Computed values

Compound	Symmetry	lab value	Method	Volume per atom [A^3/atom]
AsMg$_4$P$_2$Rb	P4/mmm	-	r²SCAN+rVV10	25
P$_2$PtTi$_2$	P6$_3$/mmc	-	r2SCAN	16
OPdSc$_3$	Cmcm	-	r2SCAN	17
Fe$_6$GeIr	P4/mmm	-	r2SCAN	13
Te	Cmmm	Te (P3121): volume 33.94 Å³/atom (diffraction)	r²SCAN+rVV10	34
Bi$_2$GaY$_5$	Pbam	-	r²SCAN+rVV10	28
BaF$_6$K$_4$	R$\bar{3}$c	-	r2SCAN	21
Pr3Ag4Sn4	Immm	-	r2SCAN	25